First-principles data

When SrSnOTe (space group No. 62) is calculated with r2SCAN and r2SCAN+rVV10, the ε∞ is 8.95, the vibrational part of the static dielectric constant is 17.8, the refractive index is 2.99, the optical birefringence is 0.953, the normal-incidence reflectance below the band gap is 0.249 and the high-frequency polarizability α∞ is 17.9 Å³ per formula unit.
We ran r2SCAN meta-GGA on rock-salt ZnO (space group No. 225) and found that its ε∞ is 4.76, its vibrational part of the static dielectric constant is 19.7, its refractive index is 2.18, its optical birefringence is 0.000, its normal-incidence reflectance below the band gap is 0.138 and its high-frequency polarizability α∞ is 2.58 Å³ per formula unit. As measured, ZnO (P63mc) has an electronic permittivity of 3.7 (optical frequencies). As measured, ZnO (hexagonal, P63mc) has a size of the birefringence of 0.016 (at 589 nm). As measured, ZnO (phase not stated) has a refractive index of 2.01 (at 589 nm, hexagonal).
We ran HSE06 hybrid DFT on Sr3Ge2O7 (space group No. 139) and found that its ε∞ is 3.73, its refractive index is 1.93, its optical birefringence is 0.009, its normal-incidence reflectance below the band gap is 0.101 and its high-frequency polarizability α∞ is 16.6 Å³ per formula unit.
When Sr2Ni(PO4)2 (space group No. 14) is calculated with HSE06 hybrid DFT, the ε∞ is 2.72, the refractive index is 1.65, the optical birefringence is 0.030, the normal-incidence reflectance below the band gap is 0.060 and the high-frequency polarizability α∞ is 15.2 Å³ per formula unit.
We ran HSE06 hybrid DFT on RbSm3F10 (space group No. 225) and found that its ε∞ is 2.31, its refractive index is 1.52, its optical birefringence is 0.000, its normal-incidence reflectance below the band gap is 0.043 and its high-frequency polarizability α∞ is 15.2 Å³ per formula unit.
We ran r2SCAN+U and HSE06 on Cs2FeO4 (space group No. 62) and found that its ε∞ is 2.90, its vibrational part of the static dielectric constant is 4.37, its refractive index is 1.70, its optical birefringence is 0.014, its normal-incidence reflectance below the band gap is 0.068 and its high-frequency polarizability α∞ is 13.6 Å³ per formula unit.
We ran HSE06 hybrid DFT on orthorhombic Zr3N4 and found that its ε∞ is 8.72, its refractive index is 2.95, its optical birefringence is 0.133, its normal-incidence reflectance below the band gap is 0.244 and its high-frequency polarizability α∞ is 15.0 Å³ per formula unit. Measurements on Zr3N4 (phase not stated) find a refractive index of 3.2.
When PbZr3O4F6 (space group No. 225) is calculated with r2SCAN meta-GGA, the ε∞ is 3.99, the vibrational part of the static dielectric constant is 19.0, the refractive index is 2.00, the optical birefringence is 0.000, the normal-incidence reflectance below the band gap is 0.111 and the high-frequency polarizability α∞ is 19.5 Å³ per formula unit.
We ran HSE06 hybrid DFT on MgGeF6 (space group No. 148) and found that its ε∞ is 1.96, its refractive index is 1.40, its optical birefringence is 0.003, its normal-incidence reflectance below the band gap is 0.028 and its high-frequency polarizability α∞ is 5.51 Å³ per formula unit.
We ran HSE06 hybrid DFT on CuC6N2H4SCl (space group No. 46) and found that its ε∞ is 3.85, its refractive index is 1.96, its optical birefringence is 0.478, its normal-incidence reflectance below the band gap is 0.106 and its high-frequency polarizability α∞ is 20.3 Å³ per formula unit.
When double perovskite Ca2InNbO6 is calculated with r2SCAN meta-GGA, the ε∞ is 4.38, the vibrational part of the static dielectric constant is 22.4, the refractive index is 2.09, the optical birefringence is 0.027, the normal-incidence reflectance below the band gap is 0.125 and the high-frequency polarizability α∞ is 15.8 Å³ per formula unit.
We ran r2SCAN meta-GGA on CaBiGaO5 (space group No. 15) (remark: has imaginary modes) and found that its ε∞ is 4.26, its refractive index is 2.06, its optical birefringence is 0.062, its normal-incidence reflectance below the band gap is 0.121, its high-frequency polarizability α∞ is 13.6 Å³ per formula unit and its maximum polar-mode LO frequency ωLO is 734 cm-1.
We ran HSE06 hybrid DFT on SrCrO4 (space group P21/c) and found that its ε∞ is 3.25, its refractive index is 1.80, its optical birefringence is 0.071, its normal-incidence reflectance below the band gap is 0.082 and its high-frequency polarizability α∞ is 8.79 Å³ per formula unit. As measured, SrCrO4 (P21/c) has a refractive index of 2.01.
We ran r2SCAN meta-GGA on CaAl2O4-II and found that its ε∞ is 2.81, its vibrational part of the static dielectric constant is 6.59, its refractive index is 1.68, its optical birefringence is 0.026, its normal-incidence reflectance below the band gap is 0.064 and its high-frequency polarizability α∞ is 7.86 Å³ per formula unit. When it is measured, the refractive index is 1.643 (at 589 nm) and the size of the birefringence is 0.02 (single crystal, at 589 nm).
When La2Ti2O5S2 (space group No. 139) is calculated with r2SCAN meta-GGA (remark: has imaginary modes), the ε∞ is 6.22, the refractive index is 2.49, the optical birefringence is 0.019, the normal-incidence reflectance below the band gap is 0.183, the high-frequency polarizability α∞ is 27.0 Å³ per formula unit and the maximum polar-mode LO frequency ωLO is 1025 cm-1.
When beta-CdP2 (space group No. 96) is calculated with HSE06 hybrid DFT, the ε∞ is 8.15, the refractive index is 2.85, the optical birefringence is 0.096, the normal-incidence reflectance below the band gap is 0.231 and the high-frequency polarizability α∞ is 11.8 Å³ per formula unit. Experiment gives it a refractive index of 3.422 (single crystal, at 632.8 nm, in the basal plane, 293 K). Experiment gives CdP2 (tetragonal) an electronic permittivity of 7.7 (single crystal, along c, 300 K, infrared reflectivity oscillator fit).